Ba3O7Ti2 (space group Fmm2, orthorhombic) / r2SCAN / electron effective mass m*: 1.02 m_e
TlAgI2 (space group P4/mmm) / RPBE / V/N: 36.5 Å³/atom [experiment: TlAgI2 (I4/mcm): volume = 33.30 Å³/atom (diffraction)]